Calculations on CdSnO₃ in R32 (+1.5% biaxial strain in the (0001) plane) with PBE+D3(BJ) yield a volume per atom of 14 Å³ per atom.
With MACE-MPA-0 (machine-learned potential), we obtain for FePtNi in P3m1 (-1% biaxial strain in the (0001) plane) a volume per atom of 13 Å³ per atom.
With PBE, we obtain for Ti₂ZrMoC₄ in C2/m (-0.5% biaxial strain in the (001) plane) a volume per atom of 11 Å³ per atom.
Calculations on Al4P3Sb in Amm2 with PBE yield a volume per atom of 23 Å³ per atom.
Calculations on Sn₃Ge₄Se₇ in C2/m with PBE yield a volume per atom of 25 Å³ per atom.
Calculations on Ru₅Rh in C2/m with PBEsol yield a volume per atom of 13 Å³ per atom.
With WC, we obtain for chalcopyrite CuInSe₂ a volume per atom of 25 Å³ per atom. When CuInSe2 (I-42d) is measured, the volume is 24.26 Å³/atom (diffraction).
Calculations on Hf2CrN3 in P-3m1 with PBE+rVV10L yield a volume per atom of 11 Å³ per atom.
With PET-OMat-S (machine-learned potential), we obtain for NbAs in I4₁md a volume per atom of 18 Å³ per atom. As measured, it has a volume of 17.39 Å³/atom (diffraction).
Calculations on CoNi2Al6 in I4/mmm with PBEsol yield a volume per atom of 15 Å³ per atom.
With MACE-MPA-0 (machine-learned potential), we obtain for InGa₂Al₃N₆ in Cm a volume per atom of 12 Å³ per atom.
With GFN1-xTB (tight binding), we obtain for TiS₂ in P3̄m1 (remark: doubtful: it relaxed to a cell whose proportions differ from the given one's by over 8%) a volume per atom of 17 Å³ per atom. In the lab, TiS2 (P-3m1) shows a volume of 18.96 Å³/atom (diffraction).
With PBEsol, we obtain for Tl₃ClBr₂ in P6̄m2 a volume per atom of 34 Å³ per atom.
With PBEsol, we obtain for Mn₂CuAl in Pmmm a volume per atom of 12 Å³ per atom.
With PBEsol, we obtain for ZrSi in Cmmm a volume per atom of 18 Å³ per atom. Experimentally, ZrSi (Cmcm) has a volume of 17.49 Å³/atom (diffraction).
With PBE, we obtain for TaTi₃Si₂Ge₂ in Pmmm (+3% uniaxial strain along [010]) a volume per atom of 16 Å³ per atom.
Calculations on GaBNP in P3m1 (at 1.5 GPa) with LDA yield a volume per atom of 12 Å³ per atom.
With PBEsol, we obtain for Mg₂GeSiN₄ in Pc a volume per atom of 11 Å³ per atom.
Calculations on Cd₃Zn₃S₅Se in P3m1 with PBEsol yield a volume per atom of 22 Å³ per atom.
Calculations on defect chalcopyrite ZnIn₂Se₄ with PBEsol yield a volume per atom of 26 Å³ per atom. In experiments on it, the volume is 26.60 Å³/atom (diffraction).
With LDA, we obtain for Sn₃N₂P₂ in P2₁/m a volume per atom of 21 Å³ per atom.
With MACE-MPA-0 (machine-learned potential), we obtain for LaNi₄Cu in P6̄m2 a volume per atom of 15 Å³ per atom.
With PBEsol, we obtain for Pt4Au3Ag2Sn3 in P-3m1 (at 3 GPa) a volume per atom of 17 Å³ per atom.
With MACE-MPA-0 (machine-learned potential), we obtain for Cr3Si-type Zr₃Hg a volume per atom of 21 Å³ per atom. When it is measured, the volume is 21.48 Å³/atom (diffraction).
Calculations on GeSiO₄ in P321 with PBEsol yield a volume per atom of 17 Å³ per atom.
With PBE+U, we obtain for Rb₃FeAs₂O₈ in C2/m a volume per atom of 16 Å³ per atom.
Calculations on GeZrO₄ in Cmmm with r²SCAN yield a volume per atom of 11 Å³ per atom. When GeZrO4 (I41/a) is measured, the volume is 10.41 Å³/atom (diffraction).
With SCAN, we obtain for α-LiAlO₂ in R3̄m a volume per atom of 8 Å³ per atom. Measurements on LiAlO2 (P41212) find a volume of 10.52 Å³/atom (diffraction).
With MACE-MPA-0 (machine-learned potential), we obtain for Ti₃MoN₂ in Imm2 (-2% biaxial strain in the (100) plane) a volume per atom of 12 Å³ per atom.
Calculations on Ti₂InN MAX phase with PET-OMAD-S (machine-learned potential) yield a volume per atom of 14 Å³ per atom.
Calculations on Sr2CaTi2O7 in I4mm with PET-MAD-S 1.6 (machine-learned potential) yield a volume per atom of 13 Å³ per atom.
With PET-MAD-S 1.6 (machine-learned potential), we obtain for CdMgTe₂ in P3m1 a volume per atom of 34 Å³ per atom.